Simulation summary

## Cs2SnH6 (P-3m1)
r²SCAN results
remark: doubtful
orientationally averaged effective hole mass (harmonic average): 1.159 m_0

## ordered GeS0.5Te1.5 (Cm), (001) plane strained biaxially by +0.8%
HISS results
remark: doubtful: a label or description may not fit the structure that was computed
computed minimum direct band gap: 1.120 eV

## HfV2Rh9 (P-3m1), (0001) plane strained biaxially by -0.8%
PBEsol results
electronic DOS in a window of about ±0.4 eV centered on the Fermi energy: 0.702 states/eV per atom
total energy per atom referenced to zero strain: 3.451 meV atom⁻¹
⟨σ_∥⟩ (tension positive): -5.107 GPa

## columbite-type SnO2, +5.4% shear, axes [010] and [100]
PBEsol results
frequency of the lowest Γ-point optical mode (negative values denote imaginary frequencies): 132.7 cm⁻¹

## CsCuSe (Cmcm), uniaxial strain ∥ [100]: -1.2%
PBEsol results
remark: without LO-TO splitting
top zone-centre optical mode: 338 cm⁻¹

## Cu2Bi2O2SSe (P4mm)
r2SCAN+D3(BJ) results
average volume per atom: 16 Å3/atom

## CsKCdO2 (C2/m)
PBEsol results
static k value: 11

## C54 TiSi2 (Fddd), -1.2% uniaxial strain along [001]
PBEsol results
dimensionless electron–phonon coupling λ_el-ph: 0.264
mean free path of electrons at room temperature: 13.05 nm

## CaZnGa3 (I-4m2)
PBEsol results
remark: without LO-TO splitting
top zone-centre optical mode: 248 cm⁻¹

## RbBrF (I4/mmm)
PET-MAD-S 1.6 (machine-learned potential) results
remark: without LO-TO splitting
top zone-centre optical mode: 301 cm⁻¹

## InAlTeS2 (Cm)
HSE06+D3(BJ) results
E_f: -0.7 eV atom⁻¹

## MgVO2 (C2/m)
AM05+SOC results
maximum spin magnetic moment on a single atom: 2.227 μ_B
maximum absolute local orbital moment: 0.032 μ_B

## sinoite (Si2N2O)
r²SCAN results
average volume per atom: 12 Å3/atom
measured: volume = 11.70 Å³/atom (diffraction)

## B19 TiAu
PBEsol+DMFT results
max. long-lived d moment (PM state): 0.585 μ_B
instantaneous d-shell moment (maximum over sites): 1.744 μ_B
ratio of the quasiparticle effective mass to the band mass: 1.623

## LuNiCuZn (R3m)
PBEsol results
electrical resistivity at 300 K: 12 uOhm cm

## wurtzite InSb, +4.5% shear, axes [0001] and [1-100]
TPSS results
total energy per atom referenced to zero strain: 3.509 meV atom⁻¹
shear component of the stress tensor: 0.703 GPa

## rock-salt CaO (Fm-3m), (111) plane strained biaxially by +0.8%
HSE06 results
computed energy gap: 5.2 eV
measured: unstrained CaO (NaCl type, Fm-3m): band gap = 7.0 eV (approximate value)

## Rb3ClBr2 (P-3m1)
PBEsol+SOC results
Debye temperature derived from elastic moduli: 147.9 K

## Ti3MoRu2 (P4/mmm)
LDA results
remark: doubtful: it includes the strain energy of another functional's geometry
E_f: -0.5 eV atom⁻¹

## Rb2K2SeS (Pmn2_1), (010) plane strained biaxially by +1%
PET-OMat-S (machine-learned potential) results
total energy per atom referenced to zero strain: 0.778 meV atom⁻¹
⟨σ_∥⟩ (tension positive): 0.337 GPa

## Li2Hg2PSb (R3m), -1% uniaxial strain along [1-100]
r²SCAN results
average lateral strain: 0.297 %

## NaAlSe2 (C2)
LDA results
E_f: -0.9 eV atom⁻¹

## InNiCu2Sn8 (I4/mmm)
PBEsol results
average volume per atom: 23 Å3/atom

## LaPt2Ge2 (I4/mmm), keeping the LaNi2Ge2 lattice
HISS+SOC results
electronic DOS in a window of about ±0.2 eV centered on the Fermi energy: 0.439 states/eV per atom